Benchmark for Pd2In3 (P-3m1)

Lattice constant c: calculated: r2SCAN meta-GGA 5.572 Å; vdW-DF-cx 5.55 Å; r²SCAN+D4 5.522 Å; SCAN 5.537 Å; vdW-DF2 5.863 Å; LAK 5.699 Å; PBE0 5.541 Å; DFT (PBEsol) 5.527 Å; B3LYP 5.644 Å; DFT (PBE) 5.62 Å; DFT-LDA 5.448 Å; rVV10 5.681 Å; HSE06 hybrid DFT 5.532 Å; RPBE 5.645 Å | experiment: 5.512 Å (D5_13)
Formation energy: calculated: RPBE -0.444 eV/atom; BLYP -0.403 eV/atom; N12 -0.465 eV/atom; MS2 -0.533 eV/atom; LAK -0.497 eV/atom; DFT (PBE) -0.465 eV/atom; DFT-LDA -0.521 eV/atom; HSE06+D3 -0.65 eV/atom; WC -0.477 eV/atom; HSE06 hybrid DFT -0.656 eV/atom; PBE0 -0.667 eV/atom; DFT (PBEsol) -0.5 eV/atom; vdW-DF3-opt2 -0.462 eV/atom; AM05 -0.504 eV/atom | experiment: -276.1 kJ/mol, or -0.5724 eV/atom (formation enthalpy, powder, 320 K, tin solution calorimetry)
Lattice constant a: calculated: PBE0 4.566 Å; r²SCAN0 4.537 Å; revPBE 4.659 Å; HSE06 hybrid DFT 4.571 Å; DFT (PBE) 4.61 Å; r2SCAN meta-GGA 4.553 Å; vdW-DF3-opt2 4.558 Å; revPBE+D3 4.528 Å; DFT (PBEsol) 4.527 Å; DFT-LDA 4.486 Å; revTPSS 4.513 Å; r²SCANh 4.554 Å; MS2 4.528 Å; vdW-DF2 4.821 Å | experiment: 4.53 Å (D5_13 type); 4.537 Å; 4.535 Å (D5_13); 4.52 Å (D5_13)